First-principles data

| compound | space group | case | method | remark | result | measured |
|---|---|---|---|---|---|---|
| Li | Im-3m | - | PET-MAD-S 1.6 (machine-learned potential) | - | modulus of rigidity (Hill average) 4.48 GPa; E$_{VRH}$ 11.94 GPa; relative energy vs. the R$\bar{3}$m polymorph 6.07 meV/atom; VRH Poisson's ratio 0.332 | shear modulus = 4.2 GPa (β (bcc, A2)), Young's modulus = 11.47 GPa, Poisson's ratio = 0.359 (bcc) |
| cubic perovskite lead metastannate | - | - | revTPSS | - | volume 13.8 Å³ per atom | PbSnO3 (Fd-3m): volume = 15.39 Å³/atom (diffraction) |
| CsCl-type RuSc | - | uniaxial ε_[001] = -3.6%, ε$_⊥$ = 0 | DFT-PBE | - | average nearest-neighbor distance 2.746 Å; minimum first-shell coordination distance d$_{min}$ of Ru 2.746 Å; d$_{max}$ from Ru to its first coordination shell 2.746 Å | - |
| ordered Hf$_{0.5}$Zr$_{0.5}$O$_2$ | Cmmm, orthorhombic | (001) biaxial strain, ε = +1% | DFT-PBE | - | lowest q = 0 optical phonon frequency ν$_{opt}$ (minus sign if imaginary) 106.6 cm⁻¹; mean high-frequency relative permittivity 4.853; zero-frequency electronic refractive index (directional average) 2.203 | - |
| SnGeBi$_2$Se$_5$ | R3m, rhombohedral | - | DFT (LDA) | - | volume 26.9 Å³ per atom | - |
| 4H-silicon carbide | P6$_3$mc, hexagonal | - | DFT (r2SCAN) | - | volume 10.3 Å³ per atom | SiC (24-layer polytype, R3m): volume = 10.37 Å³/atom (diffraction) |
| Bi$_3$In$_5$ | I4/mcm, tetragonal | P = 4 GPa | DFT (r2SCAN) | - | calculated band gap 0.00 eV | Bi3In5 (tetragonal, I4/mcm) at ambient pressure: band gap = 0 eV (a metal, no gap) |
| CaCu2O2 | I41/amd | -0.8% uniaxial strain along [110] | DFT-PBE | - | strain-induced change in total energy 0.367 meV/atom | - |
| Ni$_3$Si$_5$Bi | P3m1, trigonal | - | SevenNet-0 (machine-learned potential) | - | elastic stiffness coefficient c$_{11}$ 143.5 GPa; elastic stiffness coefficient c$_{12}$ 100.1 GPa; elastic stiffness coefficient c$_{13}$ 76.12 GPa; elastic stiffness coefficient c$_{33}$ 128.1 GPa; elastic stiffness coefficient c$_{44}$ 0.88 GPa | - |
| LiC$_6$ | P6/mmm, hexagonal | (0001) biaxial strain, ε = -3% | DFT-PBEsol | doubtful | lattice strain Δd/d$_0$ of the (0001) planes 0.279 % | - |
| lithium niobite (LiNbO$_2$) | - | (0001) biaxial strain, ε = +2% | DFT-PBEsol | - | a-axis lattice constant 2.949 Å; c-axis length 10.32 Å; calculated density 5.633 g cm⁻³; average nearest-neighbor distance 2.133 Å; minimum first-shell coordination distance d$_{min}$ of Li 2.131 Å; d$_{max}$ from Li to its first coordination shell 2.131 Å | unstrained LiNbO2 (P63/mmc): a = 2.921, c = 10.459 Å (diffraction) |
| ordered AlAs$_{0.5}$Sb$_{0.5}$ | R3m, rhombohedral | - | DFT-PBEsol | - | calculated band gap 0.41 eV | - |
| hexagonal DyFePt4 | P-6m2 | - | DFT-PBE | - | net magnetic moment μ 1.26 Bohr magnetons per atom | - |
| rock-salt lanthanum antimonide | - | - | AM05 | - | volume 33.7 Å³ per atom | volume = 34.17 Å³/atom (diffraction) |
| SnTi$_2$Sr$_3$O$_9$ | P4/mmm, tetragonal | (001) biaxial strain, ε = +1.5% | rigid-ion Morse (force field) | - | volume 12.8 Å³ per atom | - |
| fluorite-type LuH2 | Fm-3m | - | PET-MAD-S 1.6 (machine-learned potential) | - | lowest q = 0 optical phonon frequency ν$_{opt}$ (minus sign if imaginary) 1089 cm⁻¹ | - |
| CrNbN$_2$ | P4/mmm, tetragonal | - | DFT (LDA) | - | net magnetic moment μ 0.57 Bohr magnetons per atom | - |
| Mn3IrN | P-4m2 | - | DFT-PBEsol | - | DOS within ~0.4 eV of E$_F$ 0.662 states/eV per atom; maximum local spin moment 2.365 μB | - |
| clausthalite (lead selenide) | - | - | DFT-PBEsol | - | calculated band gap 0.29 eV | band gap = 0.27 eV (cubic, 300 K) |
| cubic zinc sulfide | - | (110) biaxial strain, ε = -0.75% | HSE06@PBE | - | calculated band gap 3.41 eV | unstrained ZnS (zinc blende, F-43m): band gap = 3.68 eV (direct, bulk) |
| AlCd$_3$Au$_3$As | Pmm2, orthorhombic | - | DFT-PBEsol | - | volume 18.4 Å³ per atom | - |
| Co$_2$La$_3$ | R$\bar{3}$, rhombohedral | - | DFT (r2SCAN) | - | volume 25.0 Å³ per atom | - |
| ordered Sn$_{0.5}$Ge$_{0.5}$ | C2/m, monoclinic | (010) biaxial strain, ε = +1.5% | GFN1-xTB (tight binding) | - | volume 20.3 Å³ per atom | - |
| Mo$_3$HfN$_4$ | Cmmm, orthorhombic | - | DFT-PBE | - | calculated band gap 0.00 eV | - |
| GaBP$_2$ | P$\bar{6}$m2, hexagonal | - | DFT (LDA) | - | m$_e$* 0.29 mₑ | - |
| Ti$_2$MgCaP$_4$ | P4/mmm, tetragonal | - | MACE-MPA-0 (machine-learned potential) | - | ΔH$_f$ -0.73 eV per atom | - |
| WMoN2 | P-3m1 | +2.4% biaxial strain in the (10-10) plane, other dimensions held | DFT-PBE | - | DOS within ~0.2 eV of E$_F$ 0.496 states/eV per atom; Fermi-surface average of v$_F$ 6.734 10⁵ m/s; strain-induced change in total energy 30.89 meV/atom; mean in-plane stress σ$_∥$ (positive = tensile) 19.40 GPa | - |
| Nb$_3$Zr$_5$ | Pm, monoclinic | - | DFT (r2SCAN) | - | DOS within ~0.2 eV of E$_F$ 1.159 states/eV per atom | - |
| InGaTe2 | P-3m1 | - | PBE+D3(BJ) | - | ΔH$_f$ -0.26 eV per atom | - |
| NaCl-type thulium antimonide | - | - | r²SCAN+rVV10 | - | net magnetic moment μ 0.85 Bohr magnetons per atom | - |
| CaPb2TeO6 | Fm-3m | - | DFT (r2SCAN) | - | ΔH$_f$ -1.76 eV per atom | - |
| body-centered cubic nickel | - | - | DFT (r2SCAN) | - | DOS within ~0.2 eV of E$_F$ 1.103 states/eV per atom; Fermi-surface average of v$_F$ 3.884 10⁵ m/s; spin polarization around the Fermi energy -71.77 %; maximum local spin moment 0.626 μB | Ni (fcc, Fm-3m): ordered moment = 0.6 μB (for Ni, 0 K, neutron diffraction) |